{"formula": "TiNbV4", "sg": "No. 216", "xc": "r²SCAN", "lowest zone-center optical phonon frequency (negative if imaginary) [cm⁻¹]": 78.14}
{"formula": "TaNb3TiN5", "sg": "P3m1", "xc": "r²SCAN", "DOS within ~0.2 eV of EF [states/eV per atom]": 0.281}
{"formula": "ZrTiPt2Si2", "sg": "No. 115", "case": "-0.8% biaxial strain in the (100) plane", "xc": "MS1", "E_strain [meV atom⁻¹]": 2.180, "average in-plane stress (tensile positive) [GPa]": -2.414}
{"formula": "In2S2Te", "sg": "R3m", "xc": "LDA", "DOS within ~0.2 eV of EF [states/eV per atom]": 0.267}
{"formula": "Al2BP3", "sg": "No. 119", "xc": "WC", "calculated E_gap [eV]": 0.80}
{"formula": "Li2Zn2AsP", "sg": "No. 8", "case": "+2.4% uniaxial strain along [100]", "xc": "r²SCAN", "lowest zone-center optical phonon frequency (negative if imaginary) [cm⁻¹]": 88.39, "relative permittivity εr (electronic contribution, averaged over directions)": 10.72, "static refractive index n(0) averaged over directions": 3.274}
{"formula": "BaPdInSn2", "sg": "No. 107", "xc": "r²SCAN", "ΔHf [eV atom⁻¹]": -0.67}
{"formula": "FeB-type hafnium monosilicide", "sg": "No. 62", "case": "+0.5% biaxial strain in the (100) plane", "xc": "PBEsol", "volume [A^3/atom]": 16.8, "measured": "unstrained HfSi (Pnma): volume 16.97 Å³/atom (diffraction)"}
{"formula": "SrSn4Se2S3", "sg": "No. 71", "xc": "r²SCAN", "ΔHf [eV atom⁻¹]": -0.78}
{"formula": "Au2Al2SeS3", "sg": "No. 1", "xc": "rMS-RPBEl", "directionally averaged hole effective mass (harmonic mean) [m₀]": 0.432, "alloy formation enthalpy from the C2/c parent compounds AuAlS2 and AuAlSe2 [meV atom⁻¹]": 8.806}
{"formula": "BaAu2Te2", "sg": "No. 139", "xc": "TM", "volume [A^3/atom]": 27.4}
{"formula": "Ta4CP2N", "sg": "No. 164", "case": "on the lattice of V4CP2N", "xc": "r2SCAN+SOC", "DOS within ~0.2 eV of EF [states/eV per atom]": 0.366}
{"formula": "Rh3Ir", "sg": "Pm-3m", "case": "-3% uniaxial strain along [001]", "xc": "PBEsol", "volume [A^3/atom]": 13.5}
{"formula": "Hf2CN4", "sg": "No. 164", "xc": "RPA@r2SCAN", "ΔHf [eV atom⁻¹]": -1.12}
{"formula": "Ru2CuAl3", "sg": "No. 123", "xc": "TM", "DOS within ~0.4 eV of EF [states/eV per atom]": 0.402}
{"formula": "RbNaTl2Si2", "sg": "No. 99", "xc": "BEEF-vdW", "remark": "doubtful", "DOS within ~0.2 eV of EF [states/eV per atom]": 0.319}
{"formula": "LaCN2Cl", "sg": "No. 11", "xc": "r²SCAN", "mean interatomic distance between chlorine and its 14 nearest neighbouring atoms [Å]": 3.240}
{"formula": "TaWS3Te", "sg": "No. 156", "xc": "HSE06+D3(BJ)", "DOS within ~0.2 eV of EF [states/eV per atom]": 0.341, "Hill shear modulus [GPa]": 46.97, "VRH Young's modulus [GPa]": 115.6, "elastic modulus C11 [GPa]": 229.3, "elastic modulus C12 [GPa]": 51.15, "elastic modulus C13 [GPa]": 13.00}
{"formula": "InGa2P2As", "sg": "No. 8", "xc": "SCAN+rVV10", "volume [A^3/atom]": 22.6}
{"formula": "CsInW2O8", "sg": "P-3m1", "xc": "WC", "calculated E_gap [eV]": 4.42}
{"formula": "Sc2GaAl2N5", "sg": "No. 160", "xc": "PET-OMAD-S (machine-learned potential)", "remark": "without LO-TO splitting", "maximum zone-center phonon frequency (no LO-TO splitting) [cm⁻¹]": 745}
{"formula": "YScInN3", "sg": "No. 156", "xc": "LDA", "ΔHf [eV atom⁻¹]": -1.46}
{"formula": "WMoPt2", "sg": "No. 47", "xc": "PET-OMat-S (machine-learned potential)", "Hill shear modulus [GPa]": 137.8, "VRH Young's modulus [GPa]": 353.7, "VRH Poisson's ratio": 0.283, "polycrystalline longitudinal sound velocity [km s⁻¹]": 5.035, "S-wave velocity of the polycrystalline material [km s⁻¹]": 2.769, "θD from elastic constants [K]": 368.7}
{"formula": "ZrSc3Au4", "sg": "No. 107", "xc": "HSE06", "calculated E_gap [eV]": 0.00}
{"formula": "Sn4SiGe5", "sg": "No. 44", "case": "-2% biaxial strain in the (010) plane", "xc": "LDA", "volume [A^3/atom]": 25.1}
{"formula": "hexagonal Ni3Sn", "xc": "MS0", "DOS within ~0.2 eV of EF [states/eV per atom]": 0.637}
{"formula": "CaMg2Au3", "sg": "No. 123", "xc": "PET-OMat-S (machine-learned potential)", "volume [A^3/atom]": 20.0}
{"formula": "NaRhSe2", "sg": "R-3m", "xc": "TM", "ΔHf [eV atom⁻¹]": -0.70}
{"formula": "Au3In", "sg": "No. 59", "case": "-3% uniaxial strain along [001], other dimensions held", "xc": "r²SCAN", "remark": "without LO-TO splitting", "maximum zone-center phonon frequency (no LO-TO splitting) [cm⁻¹]": 162}
{"formula": "CdHg2ZnTe4", "sg": "No. 8", "xc": "r²SCAN", "effective mass of electrons [m₀]": 0.03}
{"formula": "Hf2FeCoAl8", "sg": "I4/mmm", "xc": "WC", "magnetic moment [μB/atom]": 0.08}
{"formula": "BaCaMg", "sg": "No. 129", "xc": "HSE06", "lowest zone-center optical phonon frequency (negative if imaginary) [cm⁻¹]": 39.91}